First-principles data

Calculations on orthorhombic Co1 Ga3 Hf1 Ni3 (I212121) with DFT-PBEsol yield a spectral reflectance at 589 nm of 47.93 %, a refractive index n (λ = 589 nm) of 3.346, an absorption index k at 589 nm of 2.610, a refractive index n (λ = 193 nm) of 1.683 and an absorption index k at 193 nm of 2.280.

Calculations on a neutral Mg monovacancy (site 1 of 2) in monoclinic Mg1 O4 Si1 Zn1 (C2/m) (supercell of 28 atoms) with DFT (LDA) (remark: doubtful: the moment doesn't fit the electron count, so bands are partly filled on this k-mesh) yield a total magnetic moment per cell of 1.896 μ_B and a maximum atom-resolved spin moment of 0.234 μ_B.

With DD-RSH-CAM, we obtain for tetragonal Ge1 Mg2 O4 (I41/amd) a calculated largest eigenvalue gap in the neighborhood of the Fermi level of 7.143 eV and a calculated gap between the highest occupied and lowest unoccupied levels of 7.143 eV. Experimentally, Ge1 Mg2 O4 (spinel, Fd-3m) has an optical gap of 5.1 eV (film, spectroscopic ellipsometry).

Calculations on the monoclinic Mo6 Nb3 W1 (100) surface (P21/m) (15.0 Å thick layer) with hybrid DFT (HSE06) yield a workfunction of 3.53 eV.

With SCAN+rVV10, we obtain for a neutral Si interstitial in cubic Ir1 Pt1 Si1 (F-43m) (48-atom supercell, elemental reference states) (remark: doubtful) an energy of formation of -0.19 eV.

Calculations on a (100)-cut slab of Au2 Ca1 In2 (thickness t ≈ 9 Å (ordered-cell indices)) with WC yield a workfunction of 3.74 eV.

With DFT (r2SCAN), we obtain for the (101) surface of La2Ta2O5Se2 (I4/mmm) (4.0 Å film) an average DOS within approximately ±0.2 eV of the Fermi level of 0.692 states/eV per atom.

Calculations on Ba substituting for K in orthorhombic C2 Hg1 I1 K1 N2 (Cmcm) (1 out of 6) with DFT-PBEsol yield a calculated largest eigenvalue gap in the neighborhood of the Fermi level of 2.255 eV and a calculated gap between the highest occupied and lowest unoccupied levels of 0.000 eV.

With DFT-PBEsol, we obtain for Al substituting for Ga in orthorhombic Ag4 Au1 Ga1 (Amm2) (1 out of 6) a substitutional energy of -0.17 eV.

Calculations on the monoclinic Fe1 Ni1 Se4 (010) surface (P21/c) (11.6 Å thick layer) with DFT (r2SCAN) (remark: doubtful) yield a workfunction of 4.85 eV.

With revTPSS, we obtain for orthorhombic Al2 As2 Ga1 P1 (Imm2) a calculated energy band gap of 1.45 eV.

With vdW-DF3-opt1, we obtain for a (001)-cut slab of Mo2 Pd3 (approx. thickness: 10 Å, orientation: {100} (parent cubic basis), substitution: Ni for outermost Pd) a workfunction of 4.55 eV.

Calculations on In substituting for Ge (site 2 of 5) in monoclinic Ge5 Se3 Sn1 Te3 (Cm) (10% In doping) with SCAN+rVV10 yield a calculated largest eigenvalue gap in the neighborhood of the Fermi level of 0.229 eV and a calculated gap between the highest occupied and lowest unoccupied levels of 0.000 eV.

Calculations on Si substituting for Mg (4-fold site) in majindeite (Mg2Mo3O8) (1 out of 4) with LAK (remark: doubtful: it includes the strain energy of another functional's geometry) yield a substitutional energy of 1.07 eV.

Calculations on Fe substituting for Mn in orthorhombic Mn2 Ni5 Si1 (Pbam) (1 out of 8) with DFT (r2SCAN) yield a substitutional energy of 0.59 eV.

Calculations on tetragonal Al2 Te4 Zn1 (P-42m) with hybrid DFT (HSE06) yield a calculated largest eigenvalue gap in the neighborhood of the Fermi level of 2.346 eV and a calculated gap between the highest occupied and lowest unoccupied levels of 2.346 eV.

With MACE-MPA-0 (machine-learned potential), we obtain for NaCoF3 (Cmcm) a mean atomic volume of 12.4 Å3/atom. In the lab, NaCoF3 (Pnma) shows a volume of 11.83 Å³/atom (293 K, diffraction).

Calculations on Bi substituting for Ag (site 1 of 2) in orthorhombic Ag3 P1 S4 (Pmn21) (1 out of 12) with WC yield a calculated largest eigenvalue gap in the neighborhood of the Fermi level of 1.297 eV and a calculated gap between the highest occupied and lowest unoccupied levels of 1.297 eV. Experimentally, undoped Ag3 P1 S4 (Pmn21) has a band gap of 2.43 eV (powder, diffuse reflectance).

With BEEF-vdW, we obtain for the monoclinic Co2 Ni3 Pt2 (100) surface (C2/m) (4.0 Å thick layer) a workfunction of 4.96 eV.

Calculations on O substituting for S (site 2 of 3) in Sr2Hf3S8 (C2/m) (1 in 16) with OFR2 yield a calculated largest eigenvalue gap in the neighborhood of the Fermi level of 1.873 eV and a calculated gap between the highest occupied and lowest unoccupied levels of 1.873 eV.

With DFT (r2SCAN), we obtain for the tetragonal Si1 Ta3 (100) surface (I-4) (10.2 Å thick layer) a workfunction of 4.11 eV.

With SCAN+rVV10, we obtain for trigonal Cr1 S2 (P-3m1) an average DOS within approximately ±0.4 eV of the Fermi level of 0.851 states/eV per atom.

Calculations on Sn substituting for Al in tetragonal Al1 Rh4 (I4/m) (16.7% Sn doping) with DFT (r2SCAN) yield an average DOS within approximately ±0.4 eV of the Fermi level of 0.923 states/eV per atom.

Calculations on a (110)-cut slab of Ag8 Sc1 Zn2 (~8 Å thick, indexed on the ordered crystal's axes, outermost Ag replaced by Au) with hybrid DFT (HSE06) yield an average DOS within approximately ±0.2 eV of the Fermi level of 0.332 states/eV per atom.

Calculations on an atomically thin sheet of Hf2 S2 Se4 Zr1 with HISS yield a calculated largest eigenvalue gap in the neighborhood of the Fermi level of 1.853 eV and a calculated gap between the highest occupied and lowest unoccupied levels of 1.853 eV.

Calculations on the rhombohedral Al2 As5 B1 Ga2 (11-20) surface (R3m) (7.8 Å thick layer) with r²SCAN+rVV10 yield an E_vac − E_VBM of 5.37 eV.

With DFT (r2SCAN), we obtain for neutral Cu in an interstitial position in wurtzite ZnS (supercell of 36 atoms, under sulfur-rich conditions) an energy of formation of 3.13 eV.

With PET-OMat-S (machine-learned potential), we obtain for a neutral Ni-on-Rh antisite (site 3 of 3) in tetragonal Ni2 Rh5 (I4/mmm) (supercell of 35 atoms, under rhodium-rich conditions) an energy of formation of 0.02 eV.

Calculations on the orthorhombic Cu2 S3 Sn1 (010) surface (Fdd2) (17.1 Å thick layer) with HISS yield a calculated min. direct gap of 1.221 eV.

Calculations on rhombohedral Hf2 S6 V1 (R-3) with PBEsol+DMFT yield a largest long-lived d-shell local moment in the paramagnetic state of 1.061 μ_B, a largest unscreened (instantaneous) d-shell local moment of 1.905 μ_B and a ratio of the quasiparticle effective mass to the band mass of 1.961.

With r²SCAN+SOC, we obtain for the hexagonal As1 Sr1 (11-20) surface (P-6m2) (14.4 Å thick layer) (remark: doubtful: it includes the strain energy of another functional's geometry) a surface energy per unit area of 0.82 J m-2.

With DFT-PBEsol, we obtain for a (101) film of MgTi2Ir2 (about 11 Å thick (on the ordered crystal's own axes), with Co for the outermost Ir) a workfunction of 3.79 eV.